## Ag2BeSe4Si in I-4
DFT (r2SCAN) results
remark: signs depend on the cell's orientation
r41^ion: -1.06 pm/V
r63^ion: -0.64 pm/V
r13^ion: -0.01 pm/V
r51^ion: 0.32 pm/V

## danburite (B2CaO8Si2)
DFT (r2SCAN) results
root-mean-square displacement of boron atoms along a at 298 K: 0.067 angstrom
u_rms(B) along b at 298 K: 0.067 angstrom
root-mean-square displacement of boron along the c axis at 298 K: 0.067 angstrom
root-mean-square displacement of oxygen atoms along a at 298 K: 0.080 angstrom
u_rms(O) along b at 298 K: 0.078 angstrom
root-mean-square displacement of oxygen along the c axis at 298 K: 0.079 angstrom

## Cu2HgSiTe2S2 in C2, electrons
HSE06+SOC results
peak relaxation-time-normalized power factor at 300 K with S at least 100 μV K⁻¹ in absolute value: 1.6 ×10¹⁰ W/(m K² s)
peak relaxation-time-normalized power factor at 600 K with S at least 100 μV K⁻¹ in absolute value: 15 ×10¹⁰ W/(m K² s)

## As4CdIn4S in R3m, at 300 K
r2SCAN+rVV10 results
lattice thermal conductivity: 14 W/(m·K)
isotopically pure lattice thermal conductivity: 15 W/(m·K)
lattice thermal conductivity at a grain size of 100 nm: 5.3 W/(m·K)
lattice thermal diffusivity (D_lat): 10 mm²/s
volumetric heat capacity at constant volume: 1.42 MJ/(m³ K)
Cv-weighted anharmonic phonon linewidth as % of frequency: 1.0

## Sr2Ca3Sb4 in P21/c
HSE06+SOC results
smallest eigenvalue of the σ/τ tensor at zero doping and 300 K: 0.00022 ×10¹⁸ per Ω m s
smallest eigenvalue of the σ/τ tensor at zero doping and 600 K: 0.072 ×10¹⁸ per Ω m s
smallest eigenvalue of the σ/τ tensor at zero doping and 900 K: 0.55 ×10¹⁸ per Ω m s

## AgNaO in I4/mmm
DFT (r2SCAN) results
volume per atom: 17.0 Å3/atom
expt.: volume 17.43 Å³/atom (diffraction)

## CuAl5Te8 in C2
r2SCAN+rVV10 and r2SCAN results
stiffness coefficient c44: 30.7 GPa
stiffness coefficient c55: 14.4 GPa
stiffness coefficient c66: 30.8 GPa
stiffness coefficient c15: -0.3 GPa
stiffness coefficient c25: 0.0 GPa
stiffness coefficient c35: 0.1 GPa

## Pt2CuAl in P4/mmm
DFT (r2SCAN) results
resistivity temperature coefficient α at 300 K: 0.35 % per K
resistivity ρ at T = 77 K: 2.1 μΩ-cm
electrical resistivity ρ at 300 K of a 8 nm wire oriented along the most favourable of the three axes: 27 μΩ-cm
current-weighted carrier mean free path ℓ (300 K): 20 nm
Drude momentum relaxation time at 300 K: 23 fs
electronic thermal conductivity from the Wiedemann–Franz law at 300 K: 66 W/(m·K)

## orthorhombic PdSe2 in Pbca, holes
r2SCAN+SOC results
remark: The undoped crystal's own electrons and holes change the coefficient by 10 μV/K or more up to 10²⁰ per cm³ at 300 K, up to 10²⁰ at 600 K and up to 10²⁰ at 900 K, and the second set's often at heavier doping and lower temperature too. Those values, of which some even have their sign reversed, hang on the overlap, and on giving electrons and holes the same relaxation time. r2SCAN can close a real gap. HSE06 gives these bands a gap of 0.57 eV
Seebeck coefficient at 900 K and a carrier concentration of 1e+18 cm⁻³: -25 μV/K
Seebeck coefficient at 900 K and a carrier concentration of 1e+19 cm⁻³: -20 μV/K
Seebeck coefficient at 900 K and a carrier concentration of 1e+20 cm⁻³: 28 μV/K
Seebeck coefficient at 900 K and a carrier concentration of 1e+21 cm⁻³: 67 μV/K

## Ga2Se5 in C2/m, conduction-band electrons
r2SCAN+SOC results
max. power factor/τ (T = 300 K): 6.7 ×10¹⁰ W/(m K² s)
max. power factor/τ (T = 600 K): 21 ×10¹⁰ W/(m K² s)
max. power factor/τ (T = 900 K): 35 ×10¹⁰ W/(m K² s)

## Ca3Al2As4 in C2/c
HSE06+SOC results
intrinsic thermopower along the most conductive direction at 900 K: 519 μV/K
intrinsic thermopower along the second most conductive direction at 900 K: 239 μV/K
S (undoped, third-best conducting axis, 900 K): 54 μV/K

## CaBiO2Cl in P21/m
DFT (r2SCAN) results
calculated band gap: 4.00 eV